Calculated properties

| Crystal | Space group | System | experimental value | Functional | Remark | Result |
|---|---|---|---|---|---|---|
| Sc2TiMgN | P4/mmm | - | - | optB88-vdW | - | electronic DOS in a window of about ±0.4 eV centered on the Fermi energy 0.818 states/eV per atom |
| rhombohedral Pb2SSe | R-3m, rhombohedral | - | PbS0.5Se0.5 (alloy, Fm-3m): band gap = 0.33 eV (300 K) | r2SCANh | - | theoretical minimum direct band gap 1.033 eV |
| tetragonal Ca2H2BrI | P4mm, tetragonal | - | - | HSE06 hybrid DFT | without LO-TO splitting | highest phonon wavenumber at q = 0 (without LO–TO splitting) 1016 cm-1 |
| cubic hafnium(IV) nitride | I-43d, cubic | uniaxial strain ε = -3% along [110] | - | r2SCAN meta-GGA | doubtful | mean clamped-ion dielectric constant 10.13; long-wavelength refractive index n∞ averaged over polarisation directions 3.183 |
| monoclinic InAl2AsPSb | C2, monoclinic | - | - | N12 | - | vL (polycrystal) 5.051 km/s; isotropic aggregate VS 2.807 km/s; θD from elastic constants 318.4 K |
| monoclinic Zr2PbGeS6Se2 | Cm, monoclinic | (100) biaxial strain, ε = -0.5% | - | PET-MAD-S 1.6+D3(BJ) (machine-learned potential) | - | lowest zone-centre optic mode frequency (negative when imaginary) 32.13 cm-1 |
| hexagonal Ba2LiAuAs2 | P-6m2, hexagonal | (10-10) biaxial strain, ε = -1% | - | r2SCAN meta-GGA | - | electronic DOS in a window of about ±0.2 eV centered on the Fermi energy 0.022 states/eV per atom; strain energy 1.661 meV/atom; average in-plane stress (σxx + σyy)/2 (tensile > 0) -0.996 GPa |
| tetragonal Au2HgSiTe4 | I-42m, tetragonal | - | - | r2SCAN meta-GGA | without LO-TO splitting | highest phonon wavenumber at q = 0 (without LO–TO splitting) 326 cm-1 |
| Li2InGaO4 | I-4 | at 6 GPa | - | HSE06 hybrid DFT | - | theoretical energy band gap 4.04 eV |
| Nb3S2 | I4/mmm | - | - | r2SCAN+D3(BJ) | - | heat of formation -0.94 eV atom⁻¹ |
| hexagonal AlIn2GaO6 | P-6m2, hexagonal | lattice parameters set to ScIn2GaO6 values | - | DFT (PBEsol) | - | theoretical energy band gap 1.24 eV |
| tetragonal strontium orthosilicate | I4/mmm, tetragonal | - | Sr2SiO4 (Pnma): formation enthalpy = -2270.5 kJ/mol, or -3.3617 eV/atom (298 K) | DFT (PBEsol) | - | heat of formation -2.95 eV atom⁻¹ |
| monoclinic CsPdCl3 | C2/m, monoclinic | lattice parameters set to CsPdBr3 values | - | HSE06 hybrid DFT | - | theoretical energy band gap 3.23 eV |
| CdRu2Al3 | P4/mmm | - | - | HSE06 hybrid DFT | - | single-crystal elastic constant C33 118.6 GPa; single-crystal elastic constant C44 77.35 GPa; VRH Poisson's ratio 0.235; vL (polycrystal) 5.558 km/s; isotropic aggregate VS 3.271 km/s; θD from elastic constants 437.8 K |
| hexagonal Sc2GeSe | P63/mmc, hexagonal | - | - | HSE06 hybrid DFT | - | volume 21.1 Å³ per atom |
| triclinic K2Sb2STe2Se | P1, triclinic | - | - | DD-RSH-CAM | - | theoretical minimum direct band gap 1.968 eV |
| tetragonal ZrNiCuSi2 | I-4m2, tetragonal | - | - | DFT (PBEsol) | - | volume 13.7 Å³ per atom |
| rhombohedral KBrCl2 | R-3m, rhombohedral | - | - | HSE06 hybrid DFT | doubtful | harmonic mean of the directional hole effective masses 2.514 m0 |
| cubic NiCuTe | F-43m, cubic | at p = 15 GPa | - | r2SCAN meta-GGA | - | lattice constant a 5.630 Å; crystal density 9.297 g/cm^3; mean nearest-neighbour distance 2.438 Å; minimum first-shell distance around Te 2.438 Å; maximum distance from Te to its first-shell neighbors 2.438 Å; ΔV/V0 -9.710 % |
| hexagonal CsCdP | P-6m2, hexagonal | - | - | DFT (PBEsol) | - | single-crystal elastic constant C33 43.46 GPa; single-crystal elastic constant C44 12.25 GPa; VRH Poisson's ratio 0.249; vL (polycrystal) 3.430 km/s; isotropic aggregate VS 1.982 km/s; θD from elastic constants 207.4 K |
| rhombohedral Cd2Ga2O5 | R3m, rhombohedral | - | - | MACE-MPA-0 (machine-learned potential) | - | arithmetic mean of the Voigt and Reuss shear moduli 22.91 GPa; VRH Young's modulus 64.85 GPa; single-crystal elastic constant C11 149.2 GPa; single-crystal elastic constant C12 123.0 GPa; single-crystal elastic constant C13 92.63 GPa; single-crystal elastic constant C33 246.1 GPa |
| tetragonal YZn2Ge | P4/mmm, tetragonal | (001) biaxial strain, ε = +1.6% | - | AM05 | - | electronic DOS in a window of about ±0.2 eV centered on the Fermi energy 0.291 states/eV per atom; average band velocity magnitude at EF 8.898 10⁵ m/s; strain energy 5.439 meV/atom; average in-plane stress (σxx + σyy)/2 (tensile > 0) 2.905 GPa |
| γ-triphosphorus pentanitride | - | - | P3N5 (amorphous): optical gap = 5.1 eV (film, approximate value) | HSE06 hybrid DFT | - | theoretical energy band gap 4.15 eV |
| rhombohedral Al3BP4 | R3m, rhombohedral | - | - | DFT (PBEsol) | - | theoretical minimum direct band gap 1.116 eV |